1. AlCd2 (I4/mmm), keeping the AlAu2 lattice: r2SCAN near-Fermi-level density of states (DOS, window half-width ≈ 0.2 eV) 0.362 states/eV per atom
2. ScFeCl6, sheet, +1% biaxial strain in its plane: PW91 largest local spin magnetic moment μ_spin 3.886 Bohr magnetons
3. NbS2, sheet, on the lattice of VS2: r2SCAN near-Fermi-level density of states (DOS, window half-width ≈ 0.2 eV) 0.779 states/eV per atom
4. WMnO4 (Cmmm): PBE near-Fermi-level density of states (DOS, window half-width ≈ 0.2 eV) 0.263 states/eV per atom, spin polarization near the Fermi level 50.14 %, largest local spin magnetic moment μ_spin 3.946 Bohr magnetons; vs measured: WMnO4 (P2/c): ordered moment = 4.6 μB (for Mn, at a low temperature, by neutron powder diffraction, on a polycrystal)
5. HfTi3Si4 (P21/m), -0.75% uniaxial strain along [100]: MACE-MPA-0 (machine-learned potential) volume per atom 15.3 A^3/atom
6. In2AlPSb2 (P3m1): PW91 wavenumber of the lowest-lying optical phonon at the Brillouin zone centre (negative if imaginary) 38.31 cm-1
7. ordered GaTe0.25Se0.5S0.25 (R3m): PET-MAD-S 1.6+D3(BJ) (machine-learned potential) B0 31 GPa
8. IrPtCuAl3 (P4mm): MACE-MPA-0 (machine-learned potential) isotropic shear modulus μ (Hill approximation) 46.97 GPa, E_Hill 129.9 GPa, elastic stiffness constant C11 201.1 GPa, elastic stiffness constant C12 169.1 GPa, elastic stiffness constant C13 177.6 GPa, elastic stiffness constant C33 223.9 GPa
9. ordered Na0.5Li0.5Ti2O4 (F-43m): MACE-MPA-0 (machine-learned potential) volume per atom 11.3 A^3/atom
10. ordered In0.2Ga0.2Al0.6As (R3m), under biaxial strain of +1.5% in the (0001) plane: r2SCAN calculated direct gap Eg,dir 0.672 eV
11. ordered Mo0.5W0.5O3 (P4mm), under biaxial strain of -1.6% in the (001) plane: PBE volume per atom 14.4 A^3/atom
12. germanium monoselenide (GeSe), free-standing 2D crystal, biaxial in-plane strain ε = +3%: GLLB-SC calculated band gap 1.90 eV
13. NbMo2ReS8 (Imm2): r2SCAN+rVV10 calculated band gap 0.73 eV
14. CoRu2Ni (P3m1): PBEsol magnetic moment per atom 0.45 Bohr magnetons per atom
15. Sn3Si4Ge7 (R3m), +1.5% biaxial strain in the (0001) plane: GFN1-xTB (tight binding) E_strain 4.280 meV atom⁻¹, mean in-plane stress σ∥ (positive = tensile) 1.801 GPa
16. CuWSe4 (P2/m): rSCAN (remark: doubtful: it includes the strain energy of another functional's geometry) E_form -0.19 eV atom⁻¹
17. CrV3O6 (R3): revPBE magnetic moment per atom 0.12 Bohr magnetons per atom
18. CoCu (P4/nmm): PBEsol magnetic moment per atom 0.74 Bohr magnetons per atom
19. ordered InGa0.5Al0.5Se3 (R3): MACE-MPA-0 (machine-learned potential) elastic stiffness constant C11 72.89 GPa, elastic stiffness constant C12 67.69 GPa, elastic stiffness constant C13 26.54 GPa, elastic stiffness constant C33 63.73 GPa, elastic stiffness constant C44 -6.68 GPa
20. Ti2MoN3 (P-3m1): PBE volume per atom 9.8 A^3/atom
21. rock-salt calcium sulphide, (111) plane strained biaxially by +2.4%, remaining dimensions unchanged: PET-OMat-S (machine-learned potential) (remark: without LO-TO splitting) highest-frequency Γ mode without LO–TO splitting 194 cm-1; vs measured: unstrained CaS (Fm-3m): highest zone-centre phonon = 229 cm⁻¹ (single crystal, infrared reflection)
22. YSiGeNbS8 (I-4m2), under biaxial strain of -3% in the (001) plane: PBE volume per atom 21.3 A^3/atom
23. Cr2MoO9 (P4/mmm): revPBE magnetic moment per atom 0.05 Bohr magnetons per atom
24. CaSnCuO3 (P4mm): r2SCAN (remark: doubtful: it includes the strain energy of another functional's geometry) E_form -1.65 eV atom⁻¹